First-principles data

r²SCAN run on CsH₂N (space group Cm) finished: lattice constant a = 7.319 Å, lattice constant b = 5.011 Å, lattice constant c = 4.241 Å, density = 3.297 g/cm³, mean distance to the nearest neighbour = 1.514 Å, β of the conventional cell = 105.4 °; vs measured: CsH2N (tetragonal, P4/nmm): density = 3.7 g/cm³ (298 K)
r²SCAN run on NbSi₂ (space group Cmcm) finished: lattice constant a = 3.542 Å, lattice constant b = 14.26 Å, lattice constant c = 3.568 Å, density = 5.496 g/cm³, mean distance to the nearest neighbour = 2.516 Å, shortest distance from Nb to its first shell of neighbours = 2.629 Å; vs measured: NbSi2 (P6222): density = 5.45 g/cm³ (pycnometric, pycnometry)
HSE run on AgInSe₄Zn₂ (space group I4̄2m), -1.5% (001) biaxial strain finished: lattice constant a = 5.809 Å, lattice constant c = 11.98 Å, density = 5.497 g/cm³, mean distance to the nearest neighbour = 2.511 Å, shortest distance from Ag to its first shell of neighbours = 2.628 Å, longest distance from Ag to its first shell of neighbours = 2.628 Å
r²SCAN+D3(BJ) run on Al₂HfN₂ (space group C2/m) finished: lattice constant a = 5.124 Å, lattice constant b = 2.965 Å, lattice constant c = 7.600 Å, density = 7.689 g/cm³, mean distance to the nearest neighbour = 2.033 Å, mean distance from Hf to its 6 nearest neighbours = 2.335 Å
HSE run on ordered In₀.₂₅Al₀.₇₅Sb₀.₅P₀.₅ (space group P3m1), uniaxial strain ∥ [11̄00]: +1% finished: lattice constant a = 4.207 Å, lattice constant c = 13.74 Å, density = 3.978 g/cm³, mean distance to the nearest neighbour = 2.476 Å, shortest distance from Al to its first shell of neighbours = 2.373 Å, longest distance from Al to its first shell of neighbours = 2.667 Å
r²SCAN run on HfMg₂O₄ (space group C2/m) finished: lattice constant a = 10.95 Å, lattice constant b = 3.290 Å, lattice constant c = 5.117 Å, density = 5.468 g/cm³, mean distance to the nearest neighbour = 1.975 Å, β of the conventional cell = 106.4 °
r²SCAN run on L10 FePt (space group P4/mmm) finished: lattice constant a = 2.730 Å, lattice constant c = 3.730 Å, density = 14.99 g/cm³, mean distance to the nearest neighbour = 2.684 Å; vs measured: a = 2.719, c = 3.722 Å (CuAu type (L1_0), primitive tetragonal cell, c/a = 1.369); FePt (tetraferroplatinum, P4/mmm): density = 15.07 g/cm³
r²SCAN run on B₂O₆PtSr (space group R3̄) finished: lattice constant a = 4.860 Å, lattice constant c = 16.91 Å, density = 5.767 g/cm³, mean distance to the nearest neighbour = 1.553 Å, shortest distance from B to its first shell of neighbours = 1.376 Å, longest distance from B to its first shell of neighbours = 1.376 Å
r²SCAN run on CsI₃Li₂ (space group P4̄m2), pressure: 4 GPa finished: lattice constant a = 4.321 Å, lattice constant c = 10.23 Å, density = 4.586 g/cm³, mean distance to the nearest neighbour = 2.809 Å, mean distance from the Cs site to its 8 nearest neighbours = 3.716 Å
r²SCAN+D3(BJ) run on CuS₃Sn (space group R3̄), uniaxial strain ∥ [0001]: -0.75% finished: lattice constant a = 6.228 Å, lattice constant c = 18.41 Å, density = 4.487 g/cm³, mean distance to the nearest neighbour = 2.256 Å, shortest distance from Sn to its first shell of neighbours = 2.557 Å, longest distance from Sn to its first shell of neighbours = 2.563 Å
r²SCAN+rVV10 run on Cl₄OOsTl (space group C2/m), +2% (100) biaxial strain finished: lattice constant a = 11.69 Å, lattice constant b = 3.756 Å, lattice constant c = 7.443 Å, density = 5.968 g/cm³, mean distance to the nearest neighbour = 2.325 Å, shortest distance from Os to its first shell of neighbours = 1.878 Å
GGA-PBEsol run on LaNiSb (space group P6₃/mmc) finished: lattice constant a = 4.365 Å, lattice constant c = 8.342 Å, density = 7.706 g/cm³, mean distance to the nearest neighbour = 2.770 Å; vs measured: a = 4.406, c = 8.396 Å (X-ray powder diffraction)
GGA-PBEsol run on BiScSe₃ (space group P2₁/m) finished: lattice constant a = 6.642 Å, lattice constant b = 3.952 Å, lattice constant c = 10.52 Å, density = 6.015 g/cm³, mean distance to the nearest neighbour = 2.715 Å, β of the conventional cell = 101.1 °
r²SCAN run on CrHf₂N₃ (space group Immm), +1.5% (001) biaxial strain finished: lattice constant a = 3.172 Å, lattice constant b = 4.547 Å, lattice constant c = 9.268 Å, density = 11.20 g/cm³, mean distance to the nearest neighbour = 2.183 Å, shortest distance from Cr to its first shell of neighbours = 2.183 Å
HSE06+D3 run on CaMgVI6 (space group P312) finished: lattice constant a = 7.355 Å, lattice constant c = 7.108 Å, density = 4.372 g/cm³, mean distance to the nearest neighbour = 2.910 Å, shortest distance from Mg to its first shell of neighbours = 2.929 Å, longest distance from Mg to its first shell of neighbours = 2.929 Å
r²SCAN run on chalcopyrite CdSnAs2 (space group I-42d), +2% uniaxial strain along [110] finished: lattice constant a = 6.205 Å, lattice constant c = 11.88 Å, density = 5.531 g/cm³, mean distance to the nearest neighbour = 2.634 Å, shortest distance from As to its first shell of neighbours = 2.625 Å, longest distance from As to its first shell of neighbours = 2.677 Å; vs measured: unstrained CdSnAs2 (chalcopyrite, I-42d): a = 6.084, c = 11.916 Å, density = 5.72 g/cm³